Compound  Symmetry  System  Theory  Remark  Maximum zone-center phonon frequency (no LO-TO splitting) [cm^-1]  measured
orthorhombic AgC$_{2}$N$_{3}$ (silver(I) dicyanamide)  Pnma, #62  uniaxial strain ε = -2% along [001]  DFT-r2SCAN  without LO-TO splitting  2351  -
Sn7S3Se4  R3m  -  PET-OMAD-S (machine-learned potential)  without LO-TO splitting  207  -
rhombohedral Mo$_{3}$S$_{5}$Se  R3, #146  -  r²SCAN+rVV10  without LO-TO splitting  467  -
monoclinic Nb$_{6}$Cr  C2/m, #12  uniaxial strain ε = +1% along [100]  DFT-r2SCAN  without LO-TO splitting  230  -
tetragonal ZrAgGa$_{2}$  P4/mmm, #123  -1.5% (001) biaxial strain  DFT-PBEsol  without LO-TO splitting  229  -
wolframite indium orthotantalate  P2/c, #13  shear strain of +6.75% between the [100] and [010] directions  DFT-r2SCAN  without LO-TO splitting  829  unstrained InTaO4 (P2/c): highest zone-centre phonon 829 cm⁻¹ (powder, Raman scattering)
monoclinic In$_{2}$H$_{2}$O$_{2}$SeS  Pm, #6  -  DFT-r2SCAN  without LO-TO splitting  3538  -
Mg2LaAg  F-43m  -  PET-OMAD-S (machine-learned potential)  without LO-TO splitting  206  -
Mg3Ir2Cu  Cmmm  -  DFT-HSE06  without LO-TO splitting  357  -
monoclinic Rb$_{2}$KTlCl$_{4}$  P2/m, #10  -  DFT-HSE06  without LO-TO splitting  148  -
tetragonal AgCu$_{2}$I$_{4}$  P$\bar{4}$2m, #111  -2.4% (001) biaxial strain  GFN1-xTB (tight binding)  without LO-TO splitting  198  -
tetragonal GaAl$_{4}$P$_{5}$  I$\bar{4}$m2, #119  -  PET-OMAD-S (machine-learned potential)  without LO-TO splitting  472  -
rhombohedral Hg$_{2}$Zn$_{3}$Se$_{4}$Te  R3m, #160  pressure: 6 GPa  BEEF-vdW  without LO-TO splitting  245  -
Co2WSi3  P-4m2  -  DFT-r2SCAN  without LO-TO splitting  413  -
Mg4NiZn3  P4/mmm  -  SevenNet-l3i5 (machine-learned potential)  doubtful: it relaxed to a cell whose proportions differ from the given one's by over 8%; without LO-TO splitting  266  -
monoclinic In$_{2}$GaAsPSb  Cm, #8  -  SOGGA  without LO-TO splitting  341  -